According to MACE-MPA-0 (machine-learned potential), K3Ta2PO9 (space group P-3m1) has a shear modulus (Hill average) of 128.0 GPa, a Young's modulus (Hill average) of 312.4 GPa, an elastic constant C11 of 357.6 GPa, an elastic constant C12 of 102.9 GPa, an elastic constant C13 of 101.0 GPa and an elastic constant C33 of 352.9 GPa.
According to SevenNet-0 (machine-learned potential), monoclinic La₆AsP₃Se₂ (space group C2) has a formation energy of -1.79 eV/atom.
According to MACE-MPA-0 (machine-learned potential), tetragonal IrRuGe₄ (space group P4/mmm) (remark: without LO-TO splitting) has a highest zone-center phonon of 199 cm-1.
At the optPBE-vdW level, orthorhombic NaSrZnBi (space group Imm2) shows a calculated band gap of 0.35 eV.
According to PBEsol+SOC, SnGeSi4 (space group P3m1) (-0.8% uniaxial strain along [0001]) has a density of states within about 0.4 eV of the Fermi level of 0.093 states/eV per atom.
At the r2SCAN+SOC level, W2Ge3 (space group I4/mmm) shows a formation energy of 0.32 eV/atom.
According to DFT-PBEsol, cubic YRu (space group Pm3̄m) has a bulk modulus of 124 GPa.
According to DFT-HSE06, Ti5In3 (space group Cmmm) has a lowest optical phonon at the zone centre (negative if imaginary) of 101.0 cm⁻¹.
According to DFT-r2SCAN, tetragonal CuAlSiSe₄ (space group I4̄) (remark: doubtful) has a hole mass (harmonic mean over directions) of 1.042 m_e.
According to DFT-HSE06, SrPdSb (space group P-6m2) (+3% uniaxial strain along [1-100]) has a density of states within about 0.2 eV of the Fermi level of 0.471 states/eV per atom, a mean Fermi velocity of 6.303 10⁵ m/s, an energy relative to the unstrained cell of 2.753 meV/atom and a uniaxial stress, positive in tension of 1.202 GPa.
According to DFT-HSE06, rhombohedral W₂NiAl₃ (space group R3̄m) ([0001] axis strained by -4.5%, remaining dimensions unchanged) has a lowest optical phonon at the zone centre (negative if imaginary) of 119.5 cm⁻¹.
At the optB88-vdW level, TiPtSSe3 (space group Pm) (+1.5% biaxial strain in the (100) plane) shows a lowest optical phonon at the zone centre (negative if imaginary) of 81.81 cm⁻¹.
According to BEEF-vdW, orthorhombic NbVW₂ (space group Cmmm) has a density of states within about 0.2 eV of the Fermi level of 0.785 states/eV per atom and a mean Fermi velocity of 4.956 10⁵ m/s.
According to DFT (LDA), β-MoSi₂ (space group P6₂22) has a lowest optical phonon at the zone centre (negative if imaginary) of 199.6 cm⁻¹.
At the DFT-PBEsol level, trigonal Hf₆N₂O (space group P3̄1m) shows a volume of 15.2 Å³/atom.
Experimentally, SiC (P63mc) has a volume of 10.34 Å³/atom (diffraction). At the SCAN level, 2H-SiC (space group P6₃mc) shows a volume of 10.3 Å³/atom.